Calculated properties

## pyrite-type SiN2, substitutional beryllium on the nitrogen site, 1/32 substitution
HSE results
calculated widest DOS gap near the Fermi level EF: 2.570 eV
calculated highest occupied to lowest unoccupied eigenvalue gap: 0.660 eV
M_tot per cell: 1 μ_B
maximum site-projected spin moment: 0.243 μ_B

## strontium orthostannate [P4_2/ncm], substitutional barium on the strontium site, 1/8 substitution
HSE results
calculated widest DOS gap near the Fermi level EF: 4.565 eV
calculated highest occupied to lowest unoccupied eigenvalue gap: 4.565 eV
expt.: undoped Sr2SnO4 (Cmce): optical gap 4.6 eV (roughly, at an unstated temperature, by optical absorption)

## cubic strontium titanate
HSE results
calculated widest DOS gap near the Fermi level EF: 3.344 eV
calculated highest occupied to lowest unoccupied eigenvalue gap: 3.344 eV
expt.: band gap 3.2 eV (cubic perovskite)

## wurtzite-stannite copper zinc germanium sulfide, substitutional gallium on the germanium site, 1/4 substitution
HSE results
calculated widest DOS gap near the Fermi level EF: 1.817 eV
calculated highest occupied to lowest unoccupied eigenvalue gap: 0.000 eV
expt.: undoped Cu2ZnGeS4 (orthorhombic, Pmn21): band gap 2.1 eV

## Al4CdP4Se [R3m], substitutional antimony on the selenium site, 1/4 substitution
HSE results
remark: doubtful: a missing or small moment may come from starting with too little spin, or none
calculated widest DOS gap near the Fermi level EF: 0.979 eV
M_tot per cell: 0.000 μ_B
maximum site-projected spin moment: 0.000 μ_B

## Si2Te, neutral silicon antisite on the tellurium site in a sheet, calculated in a cell of 24 atoms
N12-SX results
calculated widest DOS gap near the Fermi level EF: 0.451 eV
calculated highest occupied to lowest unoccupied eigenvalue gap: 0.451 eV

## triclinic bismuth niobate, substitutional gadolinium on the niobium site (site 2 of 2), 1/4 substitution
LC-ωPBE results
remark: doubtful
calculated widest DOS gap near the Fermi level EF: 7.888 eV
expt.: undoped BiNbO4 (P-1): band gap 3.36 eV (powder, diffuse reflectance)

## Al3In4AsSb6 [P1], neutral arsenic antisite on the indium site (site 3 of 4), calculated in a cell of 28 atoms
HSE results
calculated widest DOS gap near the Fermi level EF: 0.592 eV
calculated highest occupied to lowest unoccupied eigenvalue gap: 0.592 eV

## In2Zn5S8 [I-4m2], substitutional cadmium on the zinc site (site 2 of 2), 1/10 substitution
HSE results
calculated widest DOS gap near the Fermi level EF: 2.520 eV
calculated highest occupied to lowest unoccupied eigenvalue gap: 2.520 eV
expt.: undoped In2Zn5S8 (hexagonal): band gap 2.84 eV

## Zn3Cd2S2Se3 [Cm]
DFT-LDA results
calculated widest DOS gap near the Fermi level EF: 0.489 eV
calculated highest occupied to lowest unoccupied eigenvalue gap: 0.489 eV

## Lu2Sn2O7 [Fd-3m]
GGA-PBEsol results
calculated widest DOS gap near the Fermi level EF: 2.711 eV
calculated highest occupied to lowest unoccupied eigenvalue gap: 2.711 eV

## Mg2AlTaN4 [Pmn21], Se substituting for N (site 3 of 3), 1 in 16
GGA-PBEsol results
calculated widest DOS gap near the Fermi level EF: 3.039 eV
calculated highest occupied to lowest unoccupied eigenvalue gap: 0.000 eV

## Al3PAsSb [P1]
DD-r²SCANH results
calculated widest DOS gap near the Fermi level EF: 1.534 eV
calculated highest occupied to lowest unoccupied eigenvalue gap: 1.534 eV

## zinc oxide [P3m1]
CAM-B3LYP results
calculated widest DOS gap near the Fermi level EF: 5.590 eV
calculated highest occupied to lowest unoccupied eigenvalue gap: 5.590 eV
expt.: ZnO (hexagonal): band gap 3.2 eV (300 K, direct)

## orthorhombic perovskite scandium aluminate, substitutional germanium on the aluminum site, x_Ge = 12.5%
HSE results
calculated widest DOS gap near the Fermi level EF: 4.509 eV
calculated highest occupied to lowest unoccupied eigenvalue gap: 1.235 eV
M_tot per cell: 1 μ_B
maximum site-projected spin moment: 0.302 μ_B

## Rb2PtH6 [Fm-3m], neutral Pt vacancy, 36-atom cell
HSE results
calculated widest DOS gap near the Fermi level EF: 3.201 eV
calculated highest occupied to lowest unoccupied eigenvalue gap: 3.201 eV